Compound; Space group; System; experiment; Method; Remark; Result
Rh3SnBi2; P6/mmm, no. 191; -; -; r2SCAN+rVV10; -; "shear modulus 44 GPa; Young's modulus 119 GPa"
CsPd3Rh3Te12; P-31m; -; -; r2SCAN+rVV10; -; formation energy from the elements -0.46 eV per atom
Ta3NbSi2; Fmm2; (130) surface; -; r2SCAN meta-GGA; -; surface energy per unit area 2.71 J/m^2
Cu2GeS3; Imm2; -; -; r2SCAN meta-GGA; -; "shear modulus 36 GPa; Young's modulus 94 GPa"
MgS; Cm; -; -; r2SCAN meta-GGA; -; net magnetization 0.00 μB per atom
BeTe; F-43m, no. 216; -; band gap 2.8 eV; an optimally tuned hybrid with spin-orbit coupling; -; calculated band gap Eg 2.78 eV
Y4Ir2CuAg; P4/mmm; -; -; r2SCAN meta-GGA; -; volume 20.9 Å³/atom
Zr3Se2; I4/mmm; -; -; r2SCAN+rVV10; -; volume 21.6 Å³/atom
Mn2RuAg; I4/mmm, no. 139; -; -; r2SCAN meta-GGA; -; "shear modulus 67 GPa; Young's modulus 173 GPa"
Y16Si11Te; P-4, no. 81; -; -; r2SCAN meta-GGA; -; "shear modulus 43 GPa; Young's modulus 108 GPa"
Co3Ni4ZnGa4; P4/mmm, no. 123; -; -; r2SCAN meta-GGA; the magnetic order is undecided; "largest atomic magnetic moment 2.19 μ_B; Js 0.44 T; magnitude of the spin polarisation of the Fermi-level density of states 33 %; FM stabilisation energy against the most favourable competing order 0.0 meV per magnetic atom"
Na2S2O7; P-1, no. 2; -; -; a fit to the RPA's screening (on r2SCAN's bands); -; inverse screening radius 1.40 Å⁻¹
In; Fddd; -; In (I4/mmm): volume 26.02 Å³/atom (diffraction); r2SCAN+rVV10; -; volume 25.7 Å³/atom
AgIn3As2S2; P-4m2, no. 115; -; -; HSE06 hybrid DFT; -; calculated band gap Eg 0.68 eV
Lu2Ti6O15; Cmmm, no. 65; -; -; HSE06 hybrid DFT; -; formation energy from the elements -3.15 eV per atom
(010)-oriented SrTa2O6 surface; Pnma, no. 62; -; -; the study of a molecule's splitting in DFT (r2SCAN, on a path from the gas that only a learned potential relaxed); on (010); dissociative adsorption barrier of gas-phase H2O (r2SCAN) 0.00 eV